DFT results

* magnesium zinc cadmium oxide MgZn4CdO6 (space group P3m1, no. 156): DFT-PBE calculated bandgap 0.43 eV
* BN (space group F-43m): DFT-PBEsol calculated bandgap 4.35 eV; vs measured: band gap = 6.4 eV (zincblende, 300 K)
* Nb2SeS3Br4 (space group Cm), sheet, 2 layers: HSE06@PBE calculated bandgap 2.16 eV
* Zn4S3Se (space group Cm), (010) surface, 5.8 Å film: PBE0@PBE calculated bandgap 4.53 eV
* FeSi-type RuSi: DFT-PBE calculated bandgap 0.23 eV; vs measured: band gap = 0.31 eV (activated resistivity)
* CaMgO4 (space group P21/c), (001) surface, 10.3 Å film: HSE06@PBE calculated bandgap 4.93 eV
* Mg6SSe2Te3 (space group P-62m, no. 189): DFT (LDA) calculated bandgap 1.03 eV
* tin antimonide SnSb (space group I-4m2, no. 119), (100) surface, 11.9 Å film: DFT-PBE calculated bandgap 0.00 eV; vs measured: bulk SnSb (phase not stated): band gap = 0 eV (a metal, no gap)
* zincblende TeZn, (110) surface, 4.4 Å film: DFT-PBE calculated bandgap 2.33 eV; vs measured: bulk TeZn (zincblende, F-43m): band gap = 2.3 eV
* magnesium zinc selenide MgZnSe2 (space group P63mc, no. 186), (10-10) surface, 7.2 Å film: HSE06@PBE calculated bandgap 2.75 eV
* hafnium tantalum niobium oxide HfTa2NbO8 (space group Imm2, no. 44), (010) surface, 3.5 Å film: DFT-PBE calculated bandgap 0.00 eV
* cadmium zinc oxide CdZnO2 (space group R3m, no. 160): r2SCAN+D3(BJ)-ATM calculated bandgap 0.37 eV
* tungsten molybdenum telluride WMoTe4 (space group Cm, no. 8): PBE0@PBE calculated bandgap 1.86 eV
* BaSrO2 (space group P4/mmm), (110) surface, 5.4 Å film: HSE06@PBE calculated bandgap 3.00 eV
* Hf2S2Se4Ta (space group Cm, no. 8), sheet, 2 layers: DFT (LDA) calculated bandgap 0.00 eV
* GaInSSe (space group R3m, no. 160), sheet, 4 layers: PBE0@PBE calculated bandgap 2.08 eV